GGA-PBE gives Mg2PtPd [Fm-3m, No. 225] (ε_[111] = +1%, uniaxial) a V/N of 16 Å³ per atom.
GGA-PBEsol gives δ-VN (at the lattice parameters of VO) a total magnetic moment per atom of 0.0 μ_B/atom.
GGA-PBE predicts that a sheet of W2SSe3 (+3% uniaxial strain in its plane, at right angles to a shortest lattice vector, other dimensions held) (remark: doubtful) has an electron affinity (EA) of 3.7 eV.
PBE+D3(BJ) predicts that WMoSe2Te2 [P-6m2, No. 187] has an electron effective mass m* of 0.43 m₀.
SevenNet-l3i5 (machine-learned potential) predicts that Ta3VO10 [Pm] has a V/N of 17 Å³ per atom.
GGA-PBEsol predicts that a two-dimensional structure of Bi2Te3 has a mean nearest-neighbour distance of 3.076 Å, a geometric thickness (center to center of the outermost atoms) of 7.496 Å, a lattice parameter along the a axis of 4.342 Å and an average distance from the Bi site to its 6 nearest neighbors of 3.132 Å.
r²SCAN gives Pb2TiSnO6 [P4/mmm] a crystallographic density D_x of 8.706 g/cm^3, a mean nearest-neighbour distance of 2.148 Å, a lattice parameter along the a axis of 5.664 Å, a c-axis length of 4.025 Å and an average distance from the Pb site to its 12 nearest neighbors of 2.837 Å.
r²SCAN predicts that KAsGeO [R3m] has a calculated E_gap of 0.9 eV.
r²SCAN predicts that Ca3Hf3Pb2C2 [P-4m2] has a formation energy of -0.4 eV/atom.
GGA-PBE gives BiRuO3 [R3c, No. 161] a DOS near E_F (about ±0.2 eV) of 0.706 states/eV per atom.
PBE0 gives In3GaAlAs5 [R3m, No. 160] (at the lattice parameters of In3GaAlP5) a calculated E_gap of 1.8 eV.
MACE-MPA-0 (machine-learned potential) gives ilmenite-type MnSnO3 [R-3] (+1.5% biaxial strain in the (0001) plane) an E_strained − E_unstrained of 5.428 meV atom⁻¹ and a mean in-plane normal stress in the tension-positive convention of 4.595 GPa.
SevenNet-l3i5 (machine-learned potential) predicts that HfSn2TiO8 [C2/m, No. 12] has a Hill-averaged shear modulus G_H of 89.87 GPa, a Hill Young's modulus E_H of 232.8 GPa, a Poisson's ratio (Voigt–Reuss–Hill average) of 0.295, a longitudinal wave velocity of the polycrystalline aggregate of 6.787 km/s, a v_t (polycrystal) of 3.657 km/s and a Debye temperature Θ_D from the average sound velocity of 528.2 K.
r²SCAN gives MoCrO6 [Amm2, No. 38] (+3.6% biaxial strain parallel to (001)) an electron effective mass m* of 1.91 m₀.
GGA-PBE gives Zn6STe5 [Cm, No. 8] ((010) biaxial strain, ε_∥ = +2%, ε_⊥ = 0) an E_strained − E_unstrained of 6.436 meV atom⁻¹ and a mean in-plane normal stress in the tension-positive convention of 2.049 GPa.
HSE06@PBE gives Mg2ZnHgSTe3 [Pmm2, No. 25] (-0.5% biaxial strain parallel to (001)) a calculated E_gap of 1.3 eV.
PET-OMat-S (machine-learned potential) gives SnGe [P6_3mc, No. 186] a bulk modulus B_0 of 45 GPa.
GGA-PBE predicts that AgTlTe [Pnma, No. 62] ((001) biaxial strain, ε_∥ = +1.6%, ε_⊥ = 0) (remark: doubtful) has an orientationally averaged effective hole mass (harmonic average) of 0.588 m₀.
r²SCAN gives pre-perovskite PbTiO3 an orientationally averaged effective hole mass (harmonic average) of 1.194 m₀.
GGA-PBEsol predicts that LaCo2As2 [I4/mmm, No. 139] (at the lattice parameters of LaCo2P2) has a mean nearest-neighbour distance of 2.417 Å and an average distance from the As site to its 4 nearest neighbors of 2.264 Å.
HSE06@PBE predicts that RbGeI3 [P21/m] has a calculated E_gap of 3.0 eV.
MACE-MPA-0 (machine-learned potential) predicts that SrZrNi2Sb2 [R3m, No. 160] has a V/N of 23 Å³ per atom.
PET-OMat-S (machine-learned potential) predicts that AgCoSn [I4/mmm, No. 139] has a formation energy of 0.2 eV/atom.
DFT-LDA predicts that InSe [P6_3/mmc, No. 194] (wurtzite starting geometry) (remark: doubtful: it includes the strain energy of another functional's geometry) has an E − E(P63/mmc) of 150.2 meV atom⁻¹.
GGA-PBE gives RbCs4F3Br2 [P4/mmm, No. 123] a V/N of 31 Å³ per atom.
GGA-PBEsol gives a two-dimensional structure of ZrTiAs2Br2 a calculated E_gap of 0.0 eV.
mBJ predicts that CaHfTa2O8 [P2, No. 3] (-2.4% uniaxial deformation along [001], cell otherwise fixed) (remark: doubtful) has a calculated smallest direct gap of 0.150 eV.
r2SCAN+rVV10 predicts that TiAg [P4/nmm, No. 129] (at the lattice parameters of TiCu) has a DOS near E_F (about ±0.2 eV) of 0.434 states/eV per atom and a mean Fermi velocity ⟨v_F⟩ of 4.957 10⁵ m/s.
MACE-MPA-0 (machine-learned potential) predicts that PtPd3Ge4 [Pm, No. 6] (-2% biaxial strain parallel to (001)) has a V/N of 16 Å³ per atom.
Experimentally, ClF3 (solid, Pnma) has a density of 2.53 g/cm³ (153 K). rev-vdW-DF2 gives ClF3 [Cmc21] a crystallographic density D_x of 2.524 g/cm^3, a mean nearest-neighbour distance of 1.720 Å, a c-axis length of 6.188 Å and an average distance from the Cl site to its 2 nearest neighbors of 1.689 Å.
PBE+U gives RbV4O8 [Cm, No. 8] a lattice parameter along the a axis of 14.15 Å, a b lattice parameter of 3.091 Å, a c-axis length of 10.00 Å and a β angle of the conventional unit cell of 134.5 deg.
In experiments on MoN (P63mc), the volume is 10.01 Å³/atom (diffraction). GGA-PBEsol predicts that δ-MoN [P6_3mc, No. 186] has a V/N of 10 Å³ per atom.